C14H18Cu2N2O14 (P-1)
functional: r2SCAN+rVV10
average partial charge on nitrogen by Bader partitioning: -1.30 e
average partial charge on hydrogen by Bader partitioning: 0.47 e
average partial charge on copper by Bader partitioning: 1.24 e
average partial charge on carbon by Bader partitioning: 0.65 e
average partial charge on oxygen by Bader partitioning: -1.25 e

Na3LuSi2O7 (P63/m)
functional: r2SCAN
volume per atom: 13.2 Å^3/atom
lab value: volume = 13.41 Å³/atom (diffraction)

Ca2Zn4InAl3 (P-4m2)
functional: r2SCAN
average partial charge on calcium by Bader partitioning: 1.39 e
average partial charge on zinc by Bader partitioning: -1.04 e
average partial charge on indium by Bader partitioning: -0.34 e
average partial charge on aluminum by Bader partitioning: 0.57 e

Mg14NiMnO16 (Pmmm)
functional: r2SCAN+U
density of states effective mass for electrons: 14 mₑ
effective conduction band density of states (300 K): 1.4e+21 cm^-3
energy separation to the next conduction band of the same spin: 0.01 eV
effective hole mass: 2.6 mₑ
valence band DOS mass: 3.8 mₑ
VB effective density of states at 300 K: 1.9e+20 cm^-3

Ba3Pd4Sb4 (No. 47)
functional: r2SCAN+rVV10
bulk elastic modulus: 67 GPa

GaCrS3 (No. 62)
functional: r2SCAN
modulus of the chromium nuclear quadrupole coupling e²Qq/h: 3.69 MHz
position of the highest-frequency peak in the chromium NQR spectrum: 1.94 MHz

CsMg2Zn2P3 (Pmmm)
functional: HSE06
calculated bandgap energy: 1.79 eV

ordered Ga0.25Al0.75P (No. 215)
functional: r2SCAN
average volume of gallium atoms by Bader partitioning: 14.8 Å3
average volume of aluminum atoms by Bader partitioning: 6.3 Å3
average volume of phosphorus atoms by Bader partitioning: 32.6 Å3

RuIr3Ga4 (Pmmm)
functional: r2SCAN
average partial charge on ruthenium by Bader partitioning: -0.54 e
average partial charge on iridium by Bader partitioning: -0.91 e
average partial charge on gallium by Bader partitioning: 0.82 e

Hf2TcIr (Fm-3m)
functional: r2SCAN
unscreened Drude ħω_p: 3.49 eV
lowest plasmon energy: 14.40 eV
solar absorptance of an opaque sample: 48 %
daylight transmittance of a 10 nm film: 17 %
average interband dielectric loss factor ε″ over the 800–2500 nm band: 22

Rh4Zn (No. 87)
functional: r2SCAN
stiffness matrix element C16: -31.3 GPa

Th7Co3 (No. 186)
functional: r2SCAN
ρλ figure of merit along the worst transport axis: 27.3 ×10⁻¹⁶ Ω m²